Calculated properties

compound & space group & case & functional & volume [Å³ per atom] & measured \\
\hline
SiC & Amm2 & +1% biaxial strain in the (001) plane & PET-OMAD-S (machine-learned potential) & 11 & unstrained SiC (R3m): volume 10.36 Å³/atom (diffraction) \\